Calculated properties

r2SCAN+D3(BJ) run on RbK4AuAs2 [R-3m] finished: calculated bandgap energy = 1.24 eV
r2SCAN+rVV10 run on orthorhombic YSc3InN5 [Imm2] finished: calculated bandgap energy = 0.96 eV
HSE06 hybrid DFT run on tetragonal LaCuAl5 [P4/mmm] finished: calculated bandgap energy = 0.00 eV
WC run on MgZnHfTiN4 [P2/m], +1.2% biaxial strain in the (001) plane finished: calculated bandgap energy = 0.75 eV
DFT (PBEsol) run on orthorhombic Ca3SiO [Imma], uniaxial strain ε = -2.4% along [010] finished: calculated bandgap energy = 0.00 eV [experiment: unstrained Ca3SiO (Imma): band gap 0.87 eV (powder, diffuse reflectance)]
DFT (PBEsol) run on Ni3In2Se2 [R-3m], at 4 GPa finished: calculated bandgap energy = 0.00 eV
DD-RSH-CAM run on trigonal Sr3OSe2 [P-3m1] finished: calculated bandgap energy = 3.56 eV
optB88-vdW run on In4Al3As2Sb5 [R3m], +3% uniaxial strain along [0001] finished: calculated bandgap energy = 0.00 eV
HISS run on orthorhombic LiNaNb2Se6 [Pmm2] finished: calculated bandgap energy = 0.00 eV
DD-r2SCANH run on CaMg2PAs [P3m1] finished: calculated bandgap energy = 2.28 eV
DFT-LDA run on orthorhombic RhCu2In [Cmmm] finished: calculated bandgap energy = 0.00 eV
HSE06 hybrid DFT run on Ga3AlAs4 [Pm] finished: calculated bandgap energy = 1.52 eV [experiment: Ga0.75Al0.25As (alloy, F-43m): band gap 1.81 eV (film, 300 K, direct, reflectivity)]
DFT (PBEsol) run on hexagonal niobium monoselenide (NbSe) [P-6m2], keeping the NbS lattice finished: calculated bandgap energy = 0.00 eV
DFT (PBEsol) run on rhombohedral Mg2Hg3OTe4 [R3m] finished: calculated bandgap energy = 0.00 eV
HSEsol run on orthorhombic Ge2Si [Imm2] finished: calculated bandgap energy = 0.99 eV
DFT-LDA run on tetragonal cadmium selenide (CdSe) [P42/mnm], keeping the CdS lattice finished: calculated bandgap energy = 0.69 eV [experiment: unstrained CdSe (α, P63mc): band gap 1.74 eV (298 K)]
DFT (PBEsol) run on tetragonal TiSnO4 [I41md] finished: calculated bandgap energy = 1.70 eV
HISS run on tetragonal Rb5AuI4 [I4/mmm] finished: calculated bandgap energy = 3.55 eV
r2SCAN meta-GGA run on V3MoRu2 [P4/mmm] finished: calculated bandgap energy = 0.00 eV
GW (G0W0@r2SCAN) run on tetragonal silver indium telluride (AgInTe2) [P-4m2] finished: calculated bandgap energy = 0.49 eV [experiment: AgInTe2 (I-42d): band gap 0.96 eV]
HSE06+D3(BJ) run on rhombohedral Hf3SSe5 [R3] finished: calculated bandgap energy = 1.27 eV
r2SCAN+rVV10 run on cubic radium telluride (RaTe) [Fm-3m] finished: calculated bandgap energy = 2.16 eV
DFT-LDA run on hexagonal lithium peroxide (LiO) [P-62m], uniaxial strain ε = +1% along [1-100] finished: calculated bandgap energy = 2.05 eV [experiment: unstrained LiO (P63/mmc): optical gap 3.0 eV (powder, 295 K, UV/Vis diffuse reflectance)]
r2SCAN+SOC run on tetragonal BeZnSi2Sb4 [I-4] finished: calculated bandgap energy = 0.59 eV